PET-OMAD-S (machine-learned potential) run on HfZr5C2P2 [Amm2] finished: atomic volume = 16.1 Å^3/atom
r2SCAN run on Ta2Ag [P-1] finished: atomic volume = 17.9 Å^3/atom
HSE06 run on Rb2CaZn2SeS3 [Cm] finished: atomic volume = 26.2 Å^3/atom
PBEsol run on Ti3In2 [R-3m] finished: atomic volume = 18.3 Å^3/atom
PBEsol run on Pb3Sn2S3Te2 [Cm] finished: atomic volume = 27.7 Å^3/atom
SOGGA run on CdIrSn2 [Cmcm] finished: atomic volume = 20.3 Å^3/atom
PBEsol run on CrMn2Si [P4/mmm] finished: atomic volume = 10.6 Å^3/atom
MACE-MPA-0 (machine-learned potential) run on Au4InSnSb2 [I4/mmm] finished: atomic volume = 24.0 Å^3/atom
r2SCAN run on Na [Im-3m] finished: atomic volume = 37.7 Å^3/atom; vs experiment: volume = 39.49 Å³/atom (293 K, diffraction)
PBEsol run on Cu2Al5 [I4/mmm] finished: atomic volume = 14.6 Å^3/atom
PBEsol run on LaCuS2 [R-3m] finished: atomic volume = 28.7 Å^3/atom; vs experiment: LaCuS2 (P21/c): volume = 20.70 Å³/atom (diffraction)
Stillinger-Weber (force field) run on Cd3HgTe4 [Amm2] finished: atomic volume = 36.7 Å^3/atom